First-principles data

A sheet of SnBiSbSe4 in R3m (1 layer) was studied in DFT-LDA (remark: doubtful), where its E_vac − E_VBM equals 5.6 eV.

Experiment gives the (110) surface of GaAs (F-43m) an ionisation energy of 5.47 eV ((110) face). Within rSCAN, the zinc-blende gallium(III) arsenide (110) surface in F-43m (22.4 Å film) is found to have an E_vac − E_VBM of 5.2 eV.